Volume: theory against experiment

LaS2 (Pnma). Calculations give 22.15 Å³/atom with PBEsol, 23.06 Å³/atom with HSE06, 23.32 Å³/atom with r2SCAN, 23.2 Å³/atom with MACE-MPA-0 (machine-learned potential) and 23.01 Å³/atom with r2SCAN+D3(BJ)-ATM. Measurements give 22.93 Å³/atom (diffraction).

C10H14CoN8O2 (P-1). Calculations give 9.6 Å³/atom with r2SCAN+rVV10. Measurements give 10.46 Å³/atom (293 K, diffraction) and 10.48 Å³/atom (150 K, diffraction).

PrZn3P3 (P63/mmc). Calculations give 20.54 Å³/atom with PBE and 20.22 Å³/atom with r2SCAN. Measurements give 20.11 Å³/atom (diffraction).

brown phase BaNd2CuO5. Calculations give 14.93 Å³/atom with PBE, 14.59 Å³/atom with PBE+D3, 14.61 Å³/atom with r2SCAN, 14.56 Å³/atom with HSE06 and 14.3 Å³/atom with PBEsol. Measurements give 14.49 Å³/atom (diffraction) and 14.52 Å³/atom (diffraction).

Pr5Ga3 (P4/ncc). Calculations give 29.01 Å³/atom with r2SCAN. Measurements give 28.56 Å³/atom (diffraction).

C10H18MgN12O6 (P-1). Calculations give 8.89 Å³/atom with r2SCAN+rVV10. Measurements give 9.93 Å³/atom (100 K, diffraction).

CeIr2Ge2 (P4/nmm). Calculations give 17.42 Å³/atom with LDA, 18.46 Å³/atom with SevenNet-l3i5 (machine-learned potential), 17.79 Å³/atom with PBEsol, 18.45 Å³/atom with PBE and 18.24 Å³/atom with r2SCAN. Experiment gives 18.14 Å³/atom (diffraction).

C4H7N3O2S (P2/c). Calculations give 9.22 Å³/atom with r2SCAN+rVV10. In the lab it is 9.54 Å³/atom (200 K, diffraction).